Calculated properties

Tl2NiBr5 in I4mm
functional: PBEsol
remark: doubtful: the gap is so narrow that the bands may be inverted
hole effective mass (harmonic mean over directions): 1.095 mₑ

AlInTe4Zn in I-4, no. 82
functional: optB88-vdW
lowest Γ-point phonon frequency excluding acoustic modes (imaginary reported as negative): 54.72 cm-1

AgIn2AlF6 in Fm-3m
functional: PBEsol
calculated band gap: 2.73 eV

KScSe2 in R3m, no. 160
functional: PBEsol
V/N: 27.8 Å^3/atom

Ni2Pt2Al in C2/m
functional: vdW-DF-C09
remark: doubtful: it includes the strain energy of another functional's geometry
enthalpy of formation: -0.47 eV per atom

Ag2C3CuN3S3 in Cm, no. 8, +3.6% (001) biaxial strain, out-of-plane dimension fixed
functional: r2SCAN
strain energy Es: 8.612 meV atom⁻¹
half-trace of the in-plane stress tensor (compression negative): 1.708 GPa

CdPtW in P4/nmm, no. 129
functional: PBEsol
K0: 168 GPa

AgAuCs2K2Sb2 in P-1, no. 2
functional: r2SCAN
V/N: 37.8 Å^3/atom

CuMnPt8 in P4/m, no. 83
functional: MACE-MPA-0 (machine-learned potential)
remark: not the ground state
speed of sound (shear waves, polycrystal): 1.893 km/s
elastic-constant Debye temperature TD: 256.6 K

CdMg2Se3 in Cmc21, no. 36
functional: LDA
remark: doubtful: it includes the strain energy of another functional's geometry
energy relative to the composition-weighted average of CdSe and MgSe in their P63mc forms: 5.124 meV atom⁻¹

AuInPd2 in P4/mmm, no. 123
functional: MS0
enthalpy of formation: -0.48 eV per atom

NbNi2Si2 in P4/mbm, no. 127
functional: PBEsol
V/N: 12.2 Å^3/atom

half-Heusler IrSbZr, -3.6% (001) biaxial strain, out-of-plane dimension fixed
functional: HSE06
calculated Eg (direct): 3.044 eV
expt.: unstrained IrSbZr (F-43m): smallest direct gap = 1.9 eV (powder, diffuse reflectance)

SSeSi in Cmmm, no. 65
functional: HSE06+D3(BJ)
calculated band gap: 3.03 eV

GeMg3S4 in I-42m, no. 121
functional: r2SCAN+rVV10
calculated band gap: 1.44 eV

BaLaAuTe3 in P21/m
functional: B1WC
calculated Eg (direct): 1.223 eV